r2SCAN+rVV10 run on I41md NbAs(001) on P6422 TaSi2(0001) (remark: the work of separation and contact potential missed their lab checks) finished: work of separation = 2.82 J m-2, work function of NbAs minus that of TaSi2 = 0.19 eV
r2SCAN run on chalcopyrite beryllium silicon nitride finished: maximum Pockels coefficient r_max = 0.18 pm/V, maximum electro-optic figure of merit n³r = 1.60 pm/V, maximum n³r/ε with ε along the applied field = 0.19 pm/V
r2SCAN run on Na2LiHgF6 (P1, No. 1) finished: Hg quadrupolar coupling magnitude = 148 MHz, highest pure quadrupole resonance frequency of mercury = 74.4 MHz
r2SCAN + spin-orbit coupling run on MgTi2CoIr2Ga2 (P-4m2) finished: mL(Co) with spins along the c direction = 0.039 Bohr magnetons, cobalt orbital moment m_orb for S ∥ a = 0.038 Bohr magnetons
r2SCAN+rVV10 with HSE06 band edges run on trigonal GeO2(10-10) covered by WS2(0001) finished: valence band step from GeO2 to WS2 = 4.03 eV, conduction band step from GeO2 to WS2 = 0.09 eV
HSE06 + spin-orbit coupling run on Sr2Ca2Bi2O (I4/mmm), electrons finished: max. power factor/τ (T = 600 K) = 6.7 ×10¹⁰ W/(m K² s)
r2SCAN run on Ta6Cr5Ru (Immm) finished: Curie temperature TC = 301 K
r2SCAN+rVV10 run on Y2P (R-3m, No. 166) finished: DOS at EF = 0.55 per eV per atom
r2SCAN run on Cr8Ir (I4/mmm, No. 139), Mössbauer hyperfine parameters of 193Ir finished: quadrupole splitting (QS) at the Ir site = 1.15 mm/s, principal component of the electric field gradient at the iridium site = 7.44 ×10²¹ V/m², EFG asymmetry parameter η at the Ir site = 0.00
r2SCAN + spin-orbit coupling run on TlRuTeO6 (P312, No. 149) finished: magnetic anisotropy constant K = 1.24 MJ/m³, MAE = 1.1 meV per magnetic atom
r2SCAN + spin-orbit coupling run on Ba2AlTe4 (P21/m, No. 11), p-type carriers (remark: The undoped crystal's own electrons and holes change the coefficient by 10 μV/K or more up to 10²⁰ per cm³ at 300 K, up to 10²¹ at 600 K and up to 10²¹ at 900 K, and the second set's often at heavier doping and lower temperature too. Those values, of which some even have their sign reversed, hang on the overlap, and on giving electrons and holes the same relaxation time. r2SCAN can close a real gap. HSE06 gives these bands no gap) finished: thermopower at 300 K for a doping level of 1e+21 cm⁻³ = -2 μV/K
r2SCAN+rVV10 run on rhombohedral bismuth iodide (R-3, No. 148) finished: Bi RMS displacement per axis at 298 K = 0.147 Å, I RMS displacement per axis at 298 K = 0.165 Å
r2SCAN with HSE06 band edges run on Mg3Nb2O8 (Cmce, No. 64), point defect Nb_Mg, 4a site at x = 0, y = 0, z = 0, growth conditions giving the lowest defect formation energy finished: formation energy (charge -3, Fermi level at VBM) = 18.58 eV
HSE06 + spin-orbit coupling run on Ba2TiSnO6 (Fm-3m, No. 225), conduction-band electrons finished: thermopower at 300 K for a doping level of 1e+21 cm⁻³ = -96 μV/K
r2SCAN + spin-orbit coupling run on TiFe3 (Cmcm) finished: mL(Ti) with spins along the c direction = -0.019 Bohr magnetons, titanium orbital moment m_orb for S ∥ a = -0.019 Bohr magnetons
HSE06 + spin-orbit coupling run on Bi2Te3-type diindium tritelluride, conduction-band electrons finished: max. power factor/τ (T = 600 K) = 1.3 ×10¹⁰ W/(m K² s)
r2SCAN with HSE06 band edges run on MgSO4·H2O (C2/c), H vacancy, in the growth that favours it most finished: formation energy (charge +2, Fermi level at VBM) = 2.16 eV, formation energy (charge +1, Fermi level at VBM) = 1.46 eV
r2SCAN with HSE06 band edges run on Y2(CN2)3 (yttrium carbodiimide) (C2/m, No. 12), point defect Y_i finished: unpaired-spin count for q = +1 = 2
r2SCAN run on tetragonal spinel manganese orthotitanate finished: TCW = -339 K
r2SCAN + spin-orbit coupling run on NiPt2 (Pnma, No. 62) finished: magnetic anisotropy constant K = 2.27 MJ/m³, MAE = 0.60 meV per magnetic atom, μ₀H_a = 13 T, magnetic hardness parameter κ = 3.74, theoretical limit of the magnetic energy product (BH)_max = 40 kJ/m³
r2SCAN run on Hf2FeIr2CuGa2 (P-4m2) finished: principal component of the electric field gradient at the hafnium site = 3.44 ×10²¹ V/m², EFG asymmetry parameter η at the Hf site = 0.87, Hf quadrupolar coupling magnitude = 281 MHz, highest pure quadrupole resonance frequency of hafnium = 55.3 MHz
r2SCAN run on Y3Ir2PdIn3 (P-62m, No. 189) finished: principal component of the electric field gradient at the iridium site = 31.1 ×10²¹ V/m², EFG asymmetry parameter η at the Ir site = 0.00, Ir quadrupolar coupling magnitude = 614 MHz, highest pure quadrupole resonance frequency of iridium = 307 MHz
r2SCANh run on C14 TiMn2 finished: heat of formation = 0.01 eV/atom [observed: formation enthalpy -87 kJ/mol (at 298 K, by drop calorimetry)]
r2SCAN + spin-orbit coupling run on Hf3Zr3MnSb2 (P-62m, No. 189) finished: magnetic anisotropy constant K = 0.56 MJ/m³, MAE = 0.68 meV per magnetic atom